Experimentally, unstrained SrS (Fm-3m) has a volume of 27.14 Å³/atom (diffraction). At the PET-OMAD-S (machine-learned potential) level, rock-salt strontium sulphide in Fm-3m (+0.8% axial strain in the [111] direction) shows a volume of 26.7 Å³/atom.
At the r2SCAN level, Sr4Te3 in R-3m (+1% axial strain in the [11-20] direction) shows a lowest optical phonon at the zone centre (negative if imaginary) of 37.64 cm⁻¹.
According to PET-OMat-S (machine-learned potential), Zr3NiAgCuAl3 in P-6 has an elastic constant C44 of 82.32 GPa, a Poisson's ratio (Hill average) of 0.319, a longitudinal speed of sound in a polycrystal of 5.352 km/s, a transverse speed of sound in a polycrystal of 2.762 km/s and an elastic Debye temperature of 356.4 K.
At the r2SCAN level, La2Ni2GeAs in P-6m2 shows a density of states within about 0.2 eV of the Fermi level of 0.596 states/eV per atom, a Drude plasma energy (mean over directions) of 2.869 eV, a Drude plasma energy (in the basal plane) of 3.472 eV, a Drude plasma energy (along c) of 0.763 eV, a resistivity times mean free path, ρλ (mean over directions) of 25.38 10⁻¹⁶ Ω m² and a resistivity times mean free path, ρλ (in the basal plane) of 17.92 10⁻¹⁶ Ω m².